Relaxed structures from a DFT study of interstitial Mo in YOF (R-3m)

They can include metastable forms and reference structures, such as a clean host or a free molecule. Learned potentials proposed many of the starting structures, and made any amorphous part.

A periodic cell (F22MoO22Y22, charge +4, atomic moments summing to 1.8 μB), relaxed in r2SCAN with forces of up to 0.14 eV/Å left:
67
Lattice="7.5924 -6.5752 0 -7.5924 -2.1917 6.2998 -1.8981 -7.6711 -6.2998" pbc="T T T"
F 0.002 -8.761 -5.628
Y 1.719 -9.981 -4.768
Y 3.773 -13.168 -4.554
Y -1.928 -9.881 -4.562
O -0.019 -10.976 -4.002
O 3.791 -10.756 -3.956
O 2.074 -7.787 -3.97
O -1.91 -7.675 -4.039
Mo 3.788 -8.773 -3.164
O 2.08 -9.76 -2.367
O 5.503 -9.759 -2.357
O 3.786 -6.788 -2.371
O -0.017 -13.137 -2.299
O -5.706 -9.876 -2.311
O -1.889 -9.879 -2.309
O -3.817 -6.617 -2.312
O -0.03 -6.563 -2.33
Y -3.799 -10.967 -1.784
Y -0.005 -10.964 -1.764
Y -5.754 -7.705 -1.763
Y -1.912 -7.714 -1.783
Y -0.004 -4.363 -1.738
Y 3.786 -11.177 -1.558
Y 1.713 -7.567 -1.568
Y 5.858 -7.565 -1.559
F 3.786 -8.764 -0.878
F -5.679 -12.074 -0.73
F -1.9 -12.04 -0.717
F 1.863 -12.037 -0.686
F -7.616 -8.772 -0.688
F -3.808 -8.795 -0.722
F 0.003 -8.802 -0.716
F -1.887 -5.479 -0.707
F 1.909 -5.468 -0.716
F -0.017 -2.208 -0.698
F -1.924 -14.27 0.688
F -0.018 -10.936 0.688
F -5.721 -7.684 0.68
F -1.878 -7.7 0.66
F 1.885 -7.698 0.69
F 5.662 -7.663 0.702
F -3.8 -4.366 0.694
F 0.008 -4.391 0.66
F 3.815 -4.403 0.672
F -3.802 -10.975 0.848
Y -1.728 -12.171 1.541
Y -3.801 -8.561 1.531
Y -7.604 -8.799 1.711
Y -0.01 -8.774 1.738
Y -1.854 -5.457 1.736
Y 1.878 -5.506 1.742
Y 3.784 -8.77 1.757
Y -5.696 -5.449 1.755
O -2.096 -9.978 2.339
O 1.874 -9.858 2.282
O -7.577 -6.599 2.302
O 0.002 -6.6 2.272
O 3.781 -6.576 2.28
O -3.791 -6.545 2.284
O -1.902 -3.287 2.284
O 0.004 -8.761 3.975
O -5.698 -5.487 4.011
O -1.899 -5.49 3.993
Y -3.789 -6.57 4.526
Y 0.004 -6.56 4.531
Y -5.68 -3.281 4.535
F -1.932 -7.663 5.6

A periodic cell (F44MoO44Y44, charge +5, atomic moments summing to 0.9 μB), relaxed in r2SCAN:
133
Lattice="-1.8981 -1.0959 12.5995 -11.3886 2.1917 -6.2998 3.7962 -10.9587 -6.2998" pbc="T T T"
O -7.571 -8.764 -10.287
O -5.689 -7.674 -8.612
O -7.616 -4.386 -8.609
Y -3.826 -8.727 -8.062
Y -5.721 -5.508 -8.084
Y -7.572 -8.758 -8.03
F -1.813 -9.875 -7.037
F -3.81 -6.585 -6.995
F -9.476 -3.267 -6.966
F -7.542 -6.55 -6.938
F -7.597 -8.762 -5.595
F -3.745 -8.771 -5.639
F 0.012 -8.758 -5.604
F -9.469 -5.464 -5.567
F -5.602 -5.451 -5.552
F -1.989 -5.468 -5.557
F -7.604 -2.101 -5.628
F -9.508 1.075 -5.632
Y -5.927 -3.334 -4.895
Y -5.681 -9.875 -4.603
Y -3.791 -6.693 -4.612
Y -7.593 -6.593 -4.561
Y -7.685 0.055 -4.608
Y -1.867 -9.849 -4.534
Y 1.922 -9.834 -4.513
Y 0.025 -6.616 -4.536
Y -9.549 -3.285 -4.536
O -3.813 -3.806 -4.154
O -5.679 -7.681 -4.028
O -1.897 -7.661 -4.001
O 1.89 -7.668 -3.987
O -7.568 -4.344 -3.964
O -5.414 -1.27 -3.996
O -9.487 -1.095 -3.99
Mo -3.796 -2.194 -3.142
O -3.792 -6.464 -2.359
O -5.7 -9.844 -2.325
O -1.882 -9.812 -2.317
O 1.936 -9.839 -2.27
O -7.601 -6.567 -2.298
O 0.016 -6.576 -2.264
O -9.505 -3.293 -2.27
O -2.175 -3.12 -2.302
O -11.382 0 -2.275
O -7.596 -0.002 -2.337
O -5.363 -3.094 -2.211
O -3.786 -0.581 -2.133
Y 0.043 -10.924 -1.76
Y -5.709 -7.686 -1.754
Y -9.491 -7.653 -1.738
Y -1.873 -7.684 -1.727
Y 1.923 -7.671 -1.702
Y -7.67 -4.424 -1.698
Y 0.086 -4.438 -1.695
Y -9.544 -1.099 -1.723
Y -5.941 -1.007 -1.462
Y -1.665 -1.05 -1.404
Y -3.781 -4.537 -1.347
F -7.617 -8.784 -0.734
F -3.797 -8.733 -0.718
F -9.488 -5.485 -0.703
F -5.738 -5.434 -0.704
F -1.847 -5.448 -0.666
F -7.598 -2.252 -0.699
F 0.011 -2.283 -0.671
F -9.463 1.095 -0.693
F 0.006 -8.782 -0.649
F -3.655 -2.368 -0.376
F -9.542 -7.697 0.64
F -5.707 -7.658 0.648
F 0.042 -11.007 0.705
F -1.899 -7.707 0.72
F -7.615 -4.394 0.681
F 0.008 -4.411 0.718
F -9.47 -1.109 0.667
F -5.715 -1.071 0.734
F -3.798 -4.547 0.833
F -1.808 -1.045 0.786
Y -7.619 -8.766 1.703
Y -3.823 -8.758 1.73
Y -9.515 -5.488 1.731
Y -11.34 -2.19 1.723
Y 0.012 -8.755 1.755
Y -5.74 -5.515 1.761
Y -1.884 -5.514 1.808
Y -7.606 -2.207 1.756
Y -3.785 -2.188 1.826
Y 0.013 -2.199 1.793
O -5.699 -3.293 2.24
O -5.714 -9.864 2.265
O 1.905 -9.871 2.299
O -7.634 -6.598 2.272
O -3.816 -6.629 2.316
O 0.004 -6.596 2.325
O -9.501 -3.289 2.275
O -1.886 -3.298 2.308
O -11.376 0.004 2.271
O -7.588 0.013 2.266
O -3.77 0.008 2.304
O -1.904 -9.98 2.36
O -3.8 -8.783 4.004
O -0.019 -8.758 4.029
O -5.723 -5.489 3.996
O -1.903 -5.495 4.031
O -11.397 -2.195 3.99
O -7.607 -2.183 3.992
O -3.794 -2.187 4.06
Y -3.829 -6.593 4.532
Y -9.508 -3.28 4.508
Y -5.707 -3.293 4.473
Y -1.888 -3.274 4.544
Y -11.332 -0.004 4.536
Y -7.607 0.032 4.492
Y -1.905 -9.749 4.615
Y -0.016 -6.565 4.603
F -7.681 -4.431 5.515
F -5.695 -0.941 5.47
F -0.092 -10.987 5.553
F -1.953 -7.668 5.641
F -3.772 -4.415 5.563
F -0.026 -4.371 5.632
F -9.503 -1.071 5.581
F -1.877 -1.085 5.619
F -5.814 -3.125 6.68
F -0.031 -6.575 6.994
F -1.9 -3.226 7
F -7.646 -0.039 6.967
Y -5.71 -0.949 7.651
Y -3.558 -4.47 7.761
Y -1.822 -1.055 7.999
O -4.129 -2.384 8.527
O -1.901 -5.477 8.634
O -1.922 -1.136 10.265

A periodic cell (F22MoO22Y22, charge +6), relaxed in r2SCAN with forces of up to 0.13 eV/Å left:
67
Lattice="7.5924 -6.5752 0 -7.5924 -2.1917 6.2998 -1.8981 -7.6711 -6.2998" pbc="T T T"
F 0.014 -8.757 -5.557
F 1.914 -12.332 -5.292
Y -1.781 -9.823 -4.566
Y 3.889 -13.201 -4.479
Y 1.929 -9.868 -4.472
O 3.85 -10.98 -4.051
O 0.018 -10.986 -3.989
O -1.817 -7.674 -3.997
O 1.914 -7.667 -3.981
O -1.897 -9.872 -2.348
O 5.737 -9.855 -2.29
O -3.776 -6.587 -2.28
O 0.032 -6.506 -2.313
O -0.017 -13.18 -2.245
O 1.909 -9.85 -2.234
Y 3.825 -10.952 -1.831
Y 0.044 -10.935 -1.763
Y 1.84 -7.679 -1.751
Y 5.701 -7.69 -1.789
Y -1.851 -7.636 -1.784
Y -5.651 -7.634 -1.705
Y 0.012 -4.371 -1.744
Y -3.497 -10.817 -1.36
F 1.863 -12.097 -0.814
F 3.801 -8.574 -0.806
F -1.809 -5.488 -0.819
F -3.82 -8.753 -0.694
F -7.507 -8.735 -0.69
F -0.078 -8.694 -0.701
F 0.026 -2.191 -0.745
F -1.841 -12.07 -0.638
F 1.822 -5.496 -0.552
F -5.563 -12.365 -0.354
F -3.786 -4.288 0.394
F -1.792 -14.243 0.709
F 0.07 -10.802 0.689
F -5.576 -7.629 0.739
F -2.019 -7.637 0.722
F -0.056 -4.247 0.7
F -1.813 -1.227 0.733
F -3.731 -10.894 0.821
F 1.812 -7.768 0.781
Y 3.798 -8.689 1.403
Y -5.803 -5.465 1.381
Y -1.775 -5.479 1.368
Y -0.149 -8.67 1.683
Y -1.865 -12.071 1.782
Y -3.826 -8.799 1.779
Y -7.538 -8.722 1.775
Y 1.876 -5.529 1.875
O -1.903 -9.837 2.301
O -7.458 -6.465 2.341
O -3.788 -5.992 2.269
O 3.799 -6.799 2.441
O -0.128 -6.487 2.354
O -2.337 -3.549 2.416
O -5.236 -3.545 2.45
Mo -3.746 -4.498 3.479
O 0.017 -8.701 3.931
O -3.801 -8.655 3.973
O -2.216 -5.358 4.159
O -5.274 -5.333 4.213
O -3.759 -2.797 4.337
Y 0.029 -6.547 4.625
Y -5.942 -3.111 4.842
Y -3.788 -6.902 5.157
F -1.804 -7.723 5.694

A periodic cell (F44MoO44Y44, charge +6), relaxed in r2SCAN:
133
Lattice="-1.8981 -1.0959 12.5995 -11.3886 2.1917 -6.2998 3.7962 -10.9587 -6.2998" pbc="T T T"
O -7.565 -8.738 -10.321
O -5.7 -7.654 -8.6
O -7.621 -4.382 -8.565
Y -3.831 -8.83 -8.056
Y -7.587 -8.722 -8.054
Y -5.809 -5.526 -7.983
F -1.898 -9.906 -6.991
F -7.606 -6.576 -7.006
F -3.867 -6.532 -6.999
F -9.549 -3.251 -6.955
F -7.646 -8.781 -5.671
F -3.811 -8.742 -5.674
F -7.56 -2.214 -5.659
F -0.001 -8.816 -5.579
F -9.551 -5.468 -5.603
F -5.734 -5.487 -5.627
F -9.462 1.124 -5.614
F -1.9 -5.662 -5.424
Y -1.924 -9.871 -4.581
Y -5.744 -9.84 -4.616
Y -7.631 -6.576 -4.569
Y -9.476 -3.291 -4.587
Y -5.719 -3.311 -4.554
Y -7.554 -0.022 -4.62
Y 1.91 -9.851 -4.546
Y -3.858 -6.622 -4.523
Y 0.028 -6.624 -4.477
O -3.806 -4.392 -4.072
O -9.459 -1.097 -4.06
O -5.749 -7.684 -4.032
O -1.919 -7.743 -3.991
O 1.919 -7.694 -3.981
O -7.622 -4.377 -4.031
O -5.678 -1.096 -4.039
O -11.397 -0.016 -2.386
O -5.704 -9.854 -2.331
O -1.91 -9.894 -2.314
O 1.873 -9.849 -2.276
O -7.622 -6.57 -2.313
O -3.832 -6.592 -2.304
O -0.001 -6.6 -2.275
O -9.508 -3.295 -2.326
O -5.709 -3.287 -2.317
O -1.898 -3.29 -2.251
O -7.592 -0.003 -2.341
O -3.768 0.014 -2.308
Y -5.73 -7.696 -1.789
Y -1.939 -7.704 -1.78
Y -7.609 -4.373 -1.798
Y -3.812 -4.391 -1.843
Y 0.005 -4.374 -1.762
Y -9.428 -1.107 -1.798
Y -5.701 -1.087 -1.806
Y -1.846 -1.085 -1.755
Y -0.017 -10.829 -1.686
Y -9.455 -7.676 -1.695
Y 1.871 -7.66 -1.699
F -5.78 -5.516 -0.795
F -1.86 -5.536 -0.777
F -3.804 -2.079 -0.801
F -9.526 1.069 -0.754
F -3.816 -8.797 -0.703
F -0.076 -8.765 -0.656
F -9.447 -5.43 -0.651
F -7.624 -2.164 -0.737
F 0.045 -2.167 -0.699
F -7.531 -8.728 -0.636
F -3.837 -4.316 0.383
F -9.55 -1.113 0.632
F 0.004 -10.958 0.687
F -2.034 -7.666 0.742
F -9.442 -7.625 0.73
F -0.093 -4.268 0.728
F -7.532 -4.249 0.706
F -5.765 -1.224 0.714
F -1.84 -1.236 0.743
F -5.565 -7.637 0.753
Y -1.763 -5.557 1.409
Y -5.835 -5.507 1.386
Y -3.814 -2.086 1.384
Y -7.764 -2.098 1.645
Y 0.156 -2.096 1.647
Y -3.786 -8.926 1.686
Y -7.565 -8.742 1.735
Y 0.011 -8.794 1.771
Y -9.527 -5.474 1.765
Y -11.403 -2.205 1.784
O -7.639 0.022 2.236
O -5.683 -9.879 2.271
O -1.887 -9.869 2.313
O 1.879 -9.849 2.312
O -0.084 -6.54 2.343
O -3.819 -6.01 2.27
O -9.514 -3.287 2.292
O -11.38 0.004 2.293
O -7.505 -6.486 2.36
O -2.38 -3.556 2.358
O -5.256 -3.542 2.397
O -3.795 -0.141 2.356
Mo -3.773 -4.462 3.448
O -7.618 -2.179 3.914
O -3.793 -8.757 3.979
O -11.393 -2.189 4.012
O 0.026 -8.777 4.052
O -2.235 -5.343 4.097
O -5.29 -5.289 4.197
O -3.792 -2.756 4.283
Y -11.368 0.014 4.548
Y -7.646 0.06 4.512
Y -1.849 -9.93 4.584
Y 0.113 -6.648 4.613
Y -9.568 -3.282 4.564
Y -5.993 -3.117 4.843
Y -1.606 -3.148 4.907
Y -3.782 -6.92 5.039
F -1.83 -7.678 5.645
F -0.01 -4.471 5.587
F -7.58 -4.439 5.564
F -9.458 -1.097 5.587
F -5.644 -1.08 5.566
F -1.962 -1.088 5.552
F 0.018 -11.012 5.678
F -3.649 -4.635 5.891
F 0.001 -6.598 7.004
F -5.698 -3.262 7.016
F -7.542 -0.013 6.961
F -1.831 -3.236 7.07
Y -3.79 -4.383 8.114
Y -5.651 -1.096 8.071
Y -1.882 -1.053 8.093
O -1.896 -5.496 8.604
O -3.763 -2.191 8.608
O -1.862 -1.066 10.329

A periodic cell (F22MoO22Y22, charge +6), relaxed in HSE06:
67
Lattice="7.5924 -6.5752 0 -7.5924 -2.1917 6.2998 -1.8981 -7.6711 -6.2998" pbc="T T T"
F 0.012 -8.664 -5.637
Y 1.728 -9.916 -5.012
Y 3.762 -13.164 -4.516
Y -1.878 -9.879 -4.515
O 3.774 -10.375 -4.173
O 0.116 -10.873 -3.96
O -1.882 -7.623 -4
Mo 3.802 -8.775 -3.14
O 0.112 -6.588 -2.365
O -3.79 -6.397 -2.351
O -0.021 -13.111 -2.316
O -1.871 -9.846 -2.312
O -5.727 -9.846 -2.227
O 2.391 -9.613 -2.162
O 5.254 -9.627 -2.246
O 3.817 -7.169 -2.114
Y -3.794 -10.956 -1.873
Y -0.037 -10.969 -1.765
Y -1.868 -7.654 -1.826
Y -5.768 -7.648 -1.784
Y 0.099 -4.422 -1.699
Y 1.731 -7.574 -1.361
Y 5.871 -7.613 -1.293
Y 3.814 -11.14 -1.244
F -3.792 -8.545 -0.913
F -1.844 -12.08 -0.829
F 0.047 -8.829 -0.73
F -7.704 -8.733 -0.727
F 2.009 -5.472 -0.701
F -1.792 -5.444 -0.691
F -0.006 -2.285 -0.666
F 1.827 -11.989 -0.643
F 3.923 -8.919 -0.28
F -3.883 -10.834 0.282
F -1.827 -7.742 0.647
F -2.013 -14.249 0.693
F -0.053 -10.886 0.716
F -5.8 -7.714 0.694
F 0.112 -4.411 0.72
F 3.881 -4.368 0.71
F 1.856 -7.65 0.81
F 5.792 -7.581 0.871
F -3.8 -4.618 0.919
Y -1.743 -12.138 1.342
Y -3.812 -8.596 1.253
Y -7.703 -8.717 1.689
Y 0.044 -8.754 1.756
Y -5.726 -5.499 1.824
Y -1.821 -5.503 1.781
Y 1.915 -5.457 1.794
Y 3.796 -8.767 1.867
O -5.242 -10.111 2.248
O -2.388 -10.113 2.179
O -1.863 -3.303 2.222
O 1.874 -9.879 2.305
O 0.029 -6.612 2.305
O 3.805 -6.556 2.317
O -3.805 -6.762 2.354
O -7.712 -6.549 2.351
O -0.11 -8.847 3.952
O -5.713 -5.524 3.997
O -1.905 -5.497 3.977
Y -3.763 -6.557 4.515
Y -0.012 -6.593 4.495
Y -5.712 -3.269 4.509
F -3.889 -4.465 5.424
F -1.98 -7.683 5.582

A periodic cell (F22MoO22Y22, charge +5, net moment 1 μB), relaxed in HSE06 with forces of up to 0.11 eV/Å left:
67
Lattice="7.5924 -6.5752 0 -7.5924 -2.1917 6.2998 -1.8981 -7.6711 -6.2998" pbc="T T T"
F 1.983 -12.025 -5.571
F -0.011 -8.681 -5.649
Y 1.691 -9.892 -4.921
Y 3.772 -13.187 -4.555
Y -1.907 -9.886 -4.519
O 3.783 -10.343 -4.171
O 0.057 -10.904 -3.988
O 2.205 -7.859 -4.012
O -1.881 -7.642 -4.015
Mo 3.798 -8.77 -3.144
O -3.795 -6.391 -2.39
O -0.015 -13.106 -2.324
O -1.88 -9.849 -2.31
O 5.394 -9.683 -2.289
O 0.044 -6.566 -2.338
O -5.708 -9.844 -2.248
O 2.249 -9.667 -2.213
O 3.807 -7.194 -2.123
Y -3.787 -10.953 -1.837
Y -0.004 -10.951 -1.777
Y -5.752 -7.639 -1.793
Y -1.901 -7.646 -1.827
Y 0.041 -4.39 -1.721
Y 1.678 -7.605 -1.439
Y 5.906 -7.639 -1.385
Y 3.806 -11.091 -1.313
F -3.795 -8.529 -0.877
F -1.83 -12.059 -0.774
F 1.849 -12.023 -0.663
F -0.01 -8.813 -0.712
F -7.668 -8.715 -0.706
F -1.829 -5.459 -0.687
F 2.001 -5.491 -0.723
F 0.015 -2.273 -0.656
F 3.917 -8.963 -0.337
F -3.889 -10.774 0.336
F -2.003 -14.232 0.719
F 0.007 -10.905 0.704
F -5.761 -7.697 0.688
F -1.849 -7.707 0.663
F 0.077 -4.431 0.701
F 1.838 -7.67 0.763
F 5.776 -7.603 0.81
F -3.796 -4.627 0.877
Y -3.804 -8.641 1.315
Y -1.684 -12.113 1.429
Y -7.64 -8.754 1.713
Y 0.009 -8.773 1.772
Y 3.789 -8.772 1.831
Y -5.692 -5.507 1.823
Y -1.838 -5.512 1.789
Y 1.897 -5.479 1.773
O -2.245 -10.057 2.226
O -1.882 -3.306 2.243
O 1.883 -9.877 2.304
O -7.64 -6.577 2.328
O 0.019 -6.617 2.317
O 3.797 -6.571 2.293
O -3.797 -6.764 2.389
O -0.051 -8.819 3.983
O -5.711 -5.508 4.011
O -1.897 -5.483 4.002
Y 0.005 -6.573 4.52
Y -5.683 -3.264 4.513
Y -3.771 -6.538 4.552
F -3.873 -4.448 5.485
F -1.98 -7.7 5.565

A periodic cell (F22MoO22Y22, charge +4, net moment 2 μB), relaxed in HSE06:
67
Lattice="7.5924 -6.5752 0 -7.5924 -2.1917 6.2998 -1.8981 -7.6711 -6.2998" pbc="T T T"
F 2.001 -12.051 -5.574
F 0.09 -8.655 -5.581
Y 1.805 -9.914 -4.786
Y 3.773 -13.211 -4.557
Y -1.886 -9.887 -4.533
O 0.055 -10.919 -4.001
O -1.906 -7.678 -4.015
O 3.811 -10.536 -3.908
O 2.263 -7.887 -3.887
Mo 3.806 -8.775 -2.864
O -3.81 -6.564 -2.356
O -0.003 -6.528 -2.363
O 0.031 -13.106 -2.322
O -5.682 -9.872 -2.287
O -1.864 -9.878 -2.296
O 2.105 -9.768 -2.187
O 5.525 -9.765 -2.177
O 3.809 -6.776 -2.222
Y -3.776 -10.966 -1.781
Y 0.044 -10.938 -1.764
Y -5.739 -7.701 -1.769
Y -1.902 -7.711 -1.788
Y -0.026 -4.324 -1.74
Y 3.8 -11.213 -1.471
Y 1.695 -7.515 -1.523
Y 5.922 -7.533 -1.509
F -1.803 -12.082 -0.742
F -7.649 -8.723 -0.708
F -3.79 -8.651 -0.739
F -0.011 -8.734 -0.721
F 3.81 -8.746 -0.732
F -1.875 -5.562 -0.667
F 1.915 -5.437 -0.675
F 0.066 -2.149 -0.66
F 1.879 -12.108 -0.622
F -3.78 -10.936 0.481
F -0.033 -10.857 0.707
F -1.845 -7.768 0.747
F 1.882 -7.676 0.72
F 5.712 -7.645 0.731
F -3.784 -4.412 0.745
F 0.017 -4.366 0.673
F -1.974 -14.235 0.755
F -5.752 -7.776 0.763
Y -1.787 -12.084 1.512
Y -3.788 -8.638 1.541
Y -7.685 -8.717 1.704
Y 0.064 -8.732 1.742
Y 3.813 -8.782 1.78
Y -5.701 -5.47 1.792
Y -1.85 -5.468 1.769
Y 1.917 -5.457 1.758
O 1.912 -9.864 2.299
O -3.792 -6.601 2.303
O 0.038 -6.562 2.286
O 3.796 -6.596 2.288
O -7.64 -6.531 2.299
O -1.876 -3.284 2.275
O -2.219 -10.061 2.411
O 0.02 -8.755 3.946
O -5.712 -5.503 4.003
O -1.893 -5.485 3.998
Y -3.781 -6.587 4.526
Y 0.034 -6.529 4.509
Y -5.651 -3.287 4.532
F -1.867 -7.645 5.608
F -3.844 -4.449 5.551

A periodic cell (F22MoO22Y22, charge +3, net moment 1 μB), relaxed in HSE06:
67
Lattice="7.5924 -6.5752 0 -7.5924 -2.1917 6.2998 -1.8981 -7.6711 -6.2998" pbc="T T T"
F -0.004 -8.771 -5.623
Y 1.714 -9.983 -4.739
Y -1.935 -9.877 -4.556
Y 3.774 -13.151 -4.542
O -0.037 -10.987 -4.011
O 3.776 -10.804 -3.956
O 2.026 -7.776 -3.968
O -1.913 -7.675 -4.034
Mo 3.788 -8.773 -3.163
O 2.026 -9.791 -2.387
O 5.551 -9.769 -2.359
O -0.014 -13.139 -2.305
O -5.701 -9.875 -2.319
O -1.89 -9.877 -2.316
O -3.814 -6.617 -2.313
O -0.035 -6.563 -2.329
Y -3.795 -10.969 -1.786
Y 0.002 -10.958 -1.773
Y -5.741 -7.7 -1.764
Y -1.912 -7.707 -1.783
Y -0.014 -4.364 -1.755
Y 3.782 -11.131 -1.614
Y 1.743 -7.594 -1.626
Y 5.863 -7.563 -1.588
F 3.784 -8.767 -0.903
F -5.672 -12.066 -0.72
F -1.909 -12.035 -0.706
F 1.874 -12.041 -0.696
F -7.6 -8.771 -0.688
F -3.804 -8.808 -0.71
F 0.002 -8.793 -0.716
F -1.903 -5.481 -0.715
F 1.898 -5.481 -0.725
F -0.012 -2.199 -0.703
F -1.913 -14.257 0.697
F -0.018 -10.945 0.688
F -5.705 -7.682 0.688
F -1.889 -7.697 0.668
F 1.893 -7.702 0.679
F 5.656 -7.671 0.692
F -3.804 -4.354 0.683
F -0.008 -4.391 0.661
F 3.799 -4.403 0.672
F -3.799 -10.97 0.875
Y -1.759 -12.143 1.598
Y -3.798 -8.607 1.587
Y -7.594 -8.798 1.727
Y -0.017 -8.779 1.746
Y -1.867 -5.462 1.737
Y 1.875 -5.514 1.739
Y 3.779 -8.769 1.759
Y -5.695 -5.455 1.756
O 1.875 -9.861 2.289
O -7.573 -6.599 2.301
O -0.002 -6.598 2.277
O 3.781 -6.576 2.286
O -3.794 -6.545 2.286
O -1.906 -3.288 2.291
O -2.041 -9.946 2.359
O -3.792 -8.933 3.929
O 0.021 -8.75 3.983
O -5.695 -5.487 4.006
O -1.899 -5.49 3.986
Y -3.79 -6.586 4.515
Y 0.008 -6.552 4.533
Y -5.673 -3.285 4.529
F -1.916 -7.663 5.601

A periodic cell (F22MoO22Y22, charge +2), relaxed in HSE06:
67
Lattice="7.5924 -6.5752 0 -7.5924 -2.1917 6.2998 -1.8981 -7.6711 -6.2998" pbc="T T T"
F -0.004 -8.774 -5.624
Y 1.769 -9.95 -4.689
Y -1.925 -9.873 -4.564
Y 3.78 -13.146 -4.55
O -0.035 -10.985 -4.012
O 3.791 -10.858 -3.962
O -1.91 -7.676 -4.033
O 1.987 -7.736 -3.97
Mo 3.789 -8.773 -3.163
O 1.988 -9.813 -2.364
O 5.591 -9.81 -2.357
O -0.012 -13.143 -2.304
O -5.702 -9.875 -2.321
O -1.893 -9.875 -2.317
O -3.813 -6.628 -2.313
O -0.047 -6.56 -2.322
Y -3.795 -10.971 -1.781
Y 0.011 -10.953 -1.778
Y -5.735 -7.699 -1.765
Y -1.913 -7.705 -1.779
Y -0.027 -4.362 -1.76
Y 3.786 -11.113 -1.639
Y 1.76 -7.6 -1.644
Y 5.808 -7.596 -1.639
F 3.786 -8.765 -0.88
F -5.672 -12.061 -0.715
F 1.881 -12.053 -0.698
F -1.911 -12.038 -0.708
F -7.592 -8.774 -0.691
F -3.804 -8.813 -0.708
F -0.009 -8.785 -0.709
F -1.91 -5.486 -0.704
F 1.886 -5.477 -0.713
F -0.013 -2.195 -0.703
F -1.901 -14.26 0.685
F -0.006 -10.953 0.681
F -5.698 -7.677 0.677
F -1.896 -7.684 0.67
F 1.895 -7.699 0.681
F 5.655 -7.676 0.689
F -0.015 -4.388 0.663
F 3.795 -4.401 0.671
F -3.804 -4.349 0.68
F -3.801 -10.971 0.853
Y -1.776 -12.137 1.617
Y -3.802 -8.624 1.612
Y -7.581 -8.801 1.734
Y -1.873 -5.464 1.738
Y 1.877 -5.503 1.737
Y -0.026 -8.784 1.75
Y 3.78 -8.767 1.753
Y -5.695 -5.457 1.751
O -2.003 -9.924 2.336
O 1.877 -9.862 2.289
O -7.562 -6.602 2.294
O -0.004 -6.593 2.277
O 3.78 -6.575 2.284
O -3.794 -6.534 2.285
O -1.905 -3.288 2.293
O -3.807 -8.879 3.934
O 0.021 -8.752 3.984
O -5.699 -5.486 4.006
O -1.898 -5.492 3.989
Y -3.797 -6.593 4.522
Y 0.005 -6.563 4.536
Y -5.682 -3.289 4.537
F -1.911 -7.667 5.601

A periodic cell (F22MoO22Y22, charge +1, net moment 1 μB), relaxed in HSE06 with forces of up to 0.12 eV/Å left:
67
Lattice="7.5924 -6.5752 0 -7.5924 -2.1917 6.2998 -1.8981 -7.6711 -6.2998" pbc="T T T"
F -0.003 -8.752 -5.623
Y 1.821 -9.918 -4.705
Y -1.907 -9.857 -4.552
Y 3.802 -13.119 -4.538
O -0.006 -10.959 -4.005
O 3.802 -10.841 -3.996
O -1.873 -7.655 -3.997
O 1.998 -7.733 -4.001
Mo 3.797 -8.768 -3.155
O 0.013 -13.141 -2.315
O -5.691 -9.872 -2.279
O -1.886 -9.868 -2.308
O 2.003 -9.804 -2.306
O 5.595 -9.801 -2.302
O -3.797 -6.58 -2.317
O -0.005 -6.556 -2.302
Y -3.787 -10.963 -1.768
Y 0.036 -10.942 -1.773
Y -5.71 -7.681 -1.759
Y -1.894 -7.681 -1.765
Y -0.034 -4.358 -1.756
Y 3.796 -11.06 -1.606
Y 1.81 -7.617 -1.604
Y 5.775 -7.614 -1.597
F -1.828 -12.069 -0.734
F 1.878 -12.058 -0.689
F -7.592 -8.756 -0.694
F -0.014 -8.784 -0.698
F -3.785 -8.713 -0.73
F -1.887 -5.485 -0.688
F 1.904 -5.459 -0.689
F 0.006 -2.206 -0.68
F 3.802 -8.749 -0.507
F -3.799 -10.972 0.502
F -1.901 -14.267 0.686
F 0.016 -10.941 0.693
F -5.704 -7.667 0.685
F -1.876 -7.669 0.687
F 1.83 -7.658 0.731
F 5.748 -7.612 0.735
F -3.805 -4.435 0.725
F 0.002 -4.394 0.69
F 3.809 -4.41 0.695
Y -1.809 -12.107 1.601
Y -3.794 -8.667 1.602
Y 1.887 -5.492 1.749
Y -7.556 -8.792 1.753
Y -0.033 -8.782 1.77
Y 3.789 -8.763 1.764
Y -5.695 -5.469 1.761
Y -1.88 -5.47 1.755
O -2 -9.921 2.304
O 1.889 -9.859 2.305
O -7.586 -6.593 2.298
O -3.793 -6.571 2.312
O -0.01 -6.583 2.312
O 3.798 -6.578 2.294
O -1.899 -3.279 2.275
O -3.799 -8.887 3.991
O 0.009 -8.765 4.001
O -5.716 -5.495 3.994
O -1.899 -5.477 4.002
Y -3.799 -6.608 4.534
Y 0.014 -6.564 4.548
Y -5.684 -3.293 4.548
F -1.908 -7.644 5.602
F -3.846 -4.443 5.562
